First-principles data

According to PET-OMAD-S (machine-learned potential), güggenite (Cu2MgO3) (-1% uniaxial strain parallel to [100]) has a mean atomic volume of 9.9 Å³ per atom. In experiments on unstrained Cu2MgO3 (Pmmn), the volume is 9.94 Å³/atom (diffraction).
According to PBEsol, monoclinic Sn3Zn3Se5Te (space group C2/m) has a mean atomic volume of 23.2 Å³ per atom.
According to HSE06, monoclinic Zr3Cd2O8 (space group C2/m) ((010) in-plane biaxial strain of +1%) has a mean atomic volume of 14.4 Å³ per atom.
According to MACE-MPA-0 (machine-learned potential), triclinic Hf4CN2 (space group P-1) has a mean atomic volume of 13.6 Å³ per atom.
According to HSE06, stannite SnZnCu2S4 (+0.75% uniaxial strain parallel to [110]) has a mean atomic volume of 20.2 Å³ per atom. In the lab, unstrained SnZnCu2S4 (I-4) shows a volume of 20.02 Å³/atom (293 K, diffraction).
According to PBEsol, GaSb ((001) in-plane biaxial strain of -1.6%) has a mean atomic volume of 28.0 Å³ per atom.
According to PBEsol, monoclinic Pd7Pt5 (space group Cm) has a mean atomic volume of 14.7 Å³ per atom.
At the r2SCAN level, cubic Au4AgCu3Hf4Mg4 (space group P-43m) shows a mean atomic volume of 17.3 Å³ per atom.
According to PBEsol, hexagonal Ru2Ge (space group P63/mmc) has a mean atomic volume of 13.7 Å³ per atom.
At the r2SCAN+D3(BJ) level, trigonal Pt2TiS2Se4 (space group P3m1) shows a mean atomic volume of 21.0 Å³ per atom.
At the r2SCAN level, orthorhombic CoV5 (space group Cmmm) ((001) in-plane biaxial strain of -0.75%) shows a mean atomic volume of 12.5 Å³ per atom.
At the MACE-MPA-0 (machine-learned potential) level, W2Co3Ni3 (space group R32) (+1.5% biaxial strain in the (0001) plane) shows a mean atomic volume of 12.2 Å³ per atom.
At the r2SCAN level, hexagonal Bi2ZrTi3P2 (space group P-6m2) shows a mean atomic volume of 19.6 Å³ per atom.
According to PET-OMat-S (machine-learned potential), tetragonal Co2Ti (space group I41/amd) has a mean atomic volume of 12.0 Å³ per atom. In the lab, Co2Ti (Fd-3m) shows a volume of 12.55 Å³/atom (diffraction).
At the PBEsol level, In3Ga5Sb5As3 (space group Pmm2) shows a mean atomic volume of 28.5 Å³ per atom.
At the r2SCAN level, NaCdF3 (space group R3c) (+2% uniaxial strain along [11-20]) shows a mean atomic volume of 14.3 Å³ per atom.
According to PBEsol, orthorhombic Ni5PdFe2 (space group Pbam) ((001) in-plane biaxial strain of +0.5%) has a mean atomic volume of 11.3 Å³ per atom.
According to PET-MAD-S 1.6+D3(BJ) (machine-learned potential), monoclinic C6H9N3S2 (space group P21) (0.5 GPa) has a mean atomic volume of 11.0 Å³ per atom.
According to PET-MAD-S 1.6 (machine-learned potential), Fr3RbCu4 (space group Pmmm) has a mean atomic volume of 40.2 Å³ per atom.
According to LDA, antiperovskite SnBa3O (space group Pm-3m) has a mean atomic volume of 30.5 Å³ per atom. In experiments on it, the volume is 32.34 Å³/atom (diffraction).
According to MACE-MPA-0 (machine-learned potential), Ti3C2O (space group C2/m) has a mean atomic volume of 10.1 Å³ per atom.
According to PBEsol, Cd6S5Te (space group R3) (+0.5% uniaxial strain along [1-100]) has a mean atomic volume of 26.2 Å³ per atom.
At the LDA level, trigonal Nb5ZrC4 (space group P3m1) shows a mean atomic volume of 13.4 Å³ per atom.
According to r2SCAN+D4+SOC, monoclinic C2H6Cd (space group P21/c) (2 GPa) has a mean atomic volume of 8.8 Å³ per atom. When C2H6Cd (P21/c) at ambient pressure is measured, the volume is 11.16 Å³/atom (150 K, diffraction).
At the r2SCAN50 level, Be2STe (space group Pmc21) shows a mean atomic volume of 17.9 Å³ per atom.
According to r2SCAN+rVV10, hexagonal Xe (space group P63/mmc) (4 GPa) has a mean atomic volume of 41.5 Å³ per atom.
According to r2SCAN, Ge3Si3N8 (space group P-6) has a mean atomic volume of 11.3 Å³ per atom.
According to r2SCAN, tetragonal Pt3Mn (space group P4/mmm) ((001) in-plane biaxial strain of +1.6%) has a mean atomic volume of 15.2 Å³ per atom. Experiment gives unstrained Pt3Mn (Pm-3m) a volume of 14.83 Å³/atom (diffraction).
According to PBEsol+D3, tetragonal Al4Ga2CdLa (space group P4/mmm) has a mean atomic volume of 19.9 Å³ per atom.
At the vdW-DF level, trigonal Hg3PbSSe3 (space group P3m1) ((0001) in-plane biaxial strain of -3%) shows a mean atomic volume of 32.8 Å³ per atom.
According to MACE-MPA-0 (machine-learned potential), rhombohedral ZrSrPI (space group R3m) has a mean atomic volume of 27.2 Å³ per atom.
At the HSE06+D3(BJ) level, C2F6Hg2O6S2 (space group P-1) (at 3 GPa) shows a mean atomic volume of 13.0 Å³ per atom. In experiments on C2F6Hg2O6S2 (P-1) at ambient pressure, the volume is 15.53 Å³/atom (diffraction).